[r2SCAN+D3(BJ)] TiZrHf₆N₂ [Fm-3m]: volume = 17.7 Å³/atom
[r2SCAN] (100) NiPd₂F₈ surface [C2/m], 13.4 Å thick film (remark: not the ground state): mean distance to the nearest neighbour = 1.928 Å, distance between the film's outermost nuclei = 11.29 Å, shortest distance between two atoms = 1.730 Å
[PET-OMat-S (machine-learned potential)] Co6NiPd [Pmm2]: volume = 11.5 Å³/atom
[PBEsol] Ga₄P₃As [P222₁], Ge at the As position (Ge_As), substitution level 1/4 (remark: doubtful): net spin moment of the cell = 0.184 μB, largest spin moment on one atom = 0.037 μB
[r2SCAN] CsCl-type AgY, neutral Y on the Ag site (Y_Ag), supercell size: 32 atoms: density of states within about 0.4 eV of the Fermi level = 0.805 states/eV per atom
[PBEsol] (100) Pd₆Ca₂Sb surface [C2/m], 4.7 Å thick film: work function = 4.04 eV
[rVV10] GeSb₂Te₄ [R3m], Tl at the Ge position (Tl_Ge), substitution level 1/4: substitution energy = 0.11 eV
[PBEsol] SrS₂ [C2/c]: formation energy = -1.47 eV/atom
[HSEsol] Sb₆SSe₃Te₅ [P1], neutral vacancy on the Se sublattice (V_Se) (site 2 of 3), supercell size: 30 atoms: calculated widest gap near the Fermi level = 0.578 eV, calculated gap between filled and empty levels = 0.578 eV
[r2SCAN] NbLuLa₂O₇ [Ama2]: calculated band gap = 3.37 eV
[PBEsol+DMFT] CoRhMg₂Sb₂ [C2/c]: largest lasting moment of a d shell in the paramagnet = 0.626 μB, largest instantaneous moment of a d shell = 1.440 μB
[LDA] Co4PtNi2 [R3m]: magnetic moment = 1.17 μB/atom
[r2SCAN+SOC] MoNb₃N₄ [P-6m2], B at the N position (B_N) (next to 6 Nb), substitution level 1/16: density of states within about 0.4 eV of the Fermi level = 0.342 states/eV per atom
[PBEsol] (110) NiBaSb surface [P2₁3], 9.7 Å thick film: surface energy = 0.68 J/m2
[r2SCAN] MnTiO₄ [Cccm]: lattice constant a = 5.385 Å, lattice constant b = 8.626 Å, lattice constant c = 5.601 Å
[PBEsol] Ta₂PbCdO₇ [Imma]: formation energy = -2.35 eV/atom
[r2SCAN] AlSrSiN₃ [P2₁]: lattice constant a = 5.692 Å, lattice constant b = 5.160 Å, lattice constant c = 5.726 Å
[PET-OMat-S (machine-learned potential)] (100) AlVO₃ surface [P2₁/m], 19.6 Å thick film (remark: not the ground state): surface energy = 1.44 J/m2
[PBEsol] AgIrCa₂C [P4/mmm], neutral Xe interstitial defect (Xeᵢ), supercell size: 30 atoms: density of states within about 0.4 eV of the Fermi level = 0.346 states/eV per atom
[LDA] Ni₂Pd₉Te [P4/mmm], Pt at the Pd position (Pt_Pd) (site 2 of 4), substitution level 1/18 (remark: doubtful: it includes the strain energy of another functional's geometry): substitution energy = -0.09 eV
[PBEsol] WLi₄O₅ [P-1], Co at the Li position (Co_Li) (site 2 of 5), substitution level 1/16: calculated widest gap near the Fermi level = 0.949 eV, calculated gap between filled and empty levels = 0.874 eV [measured: undoped WLi4O5 (P-1): optical gap = 4.12 eV (powder, absorption onset in UV-Vis diffuse reflectance)]
[PBEsol] IrCaSr₂ [Pnma], neutral vacancy on the Ca sublattice (V_Ca), 32-atom supercell, referenced to the pure elements: formation energy = 2.04 eV
[vdW-DF-cx] D019 Fe3Sn [P63/mmc], Zn substituting for Fe, 1 in 18 (remark: doubtful: it includes the strain energy of another functional's geometry): substitution energy = 0.38 eV
[HSE06] CuSrSb [P4/nmm]: density of states within about 0.4 eV of the Fermi level = 0.064 states/eV per atom